PET-OMat-S (machine-learned potential) run on willemite-II Si3N4 (space group I-43d) finished: volume per atom = 10 A^3/atom; vs measured: Si3N4 (P63/m): volume 10.39 Å³/atom (150 K, diffraction)
r2SCAN run on BaSrZrTiO6 (space group I-4) finished: volume per atom = 13 A^3/atom
SevenNet-l3i5 (machine-learned potential) run on monoclinic NiCu2 (space group C2/m, no. 12) finished: volume per atom = 11 A^3/atom
PET-OMat-S (machine-learned potential) run on monoclinic Ta4As3P (space group C2, no. 5) finished: volume per atom = 17 A^3/atom
r2SCAN run on trigonal MoW2O9 (space group P-3m1, no. 164) finished: volume per atom = 14 A^3/atom
PBEsol run on monoclinic AgCu2Sn2 (space group C2/m, no. 12) finished: volume per atom = 18 A^3/atom
PBEsol run on orthorhombic ZrGeSi (space group F222, no. 22) finished: volume per atom = 17 A^3/atom
PBEsol run on LiLa5Si4 (space group Amm2) finished: volume per atom = 27 A^3/atom